## ordered Mg₁.₅Cd₁.₅Bi₂ in P-4m2
DFT-r2SCAN results
volume: 32.1 Å³/atom

## CsFe₂F₆ in Imma
r²SCAN+U results
volume: 16.1 Å³/atom
lab value: CsFe2F6 (Pnma): volume 15.69 Å³/atom (298 K, diffraction)

## Ba₂Ca₂P₂Te in R-3m
r²SCAN+rVV10 results
volume: 34.0 Å³/atom

## CuMnF₆ in P2/c
DFT-r2SCAN results
volume: 11.6 Å³/atom

## BaBeHBr₃ in P2₁/c
HSE06+D3 results
volume: 26.2 Å³/atom

## SnV₂O₅ in Pmmn
r²SCAN+rVV10 results
volume: 12.4 Å³/atom

## Ag2VF8 in P-1
r²SCAN+U results
volume: 15.0 Å³/atom

## CaF2-type nickel disilicide
DFT-r2SCAN results
volume: 13.0 Å³/atom
lab value: volume 13.17 Å³/atom (diffraction)

## IrP3H6 in R32
DFT-r2SCAN results
volume: 10.9 Å³/atom

## Cs₂ZnSiS₄ in C2
DFT-HSE06 results
volume: 31.7 Å³/atom

## La2MnNi3 in R-3m
DFT-r2SCAN results
volume: 17.3 Å³/atom

## Na2H(BH4) in I-42d
DFT-r2SCAN results
volume: 11.0 Å³/atom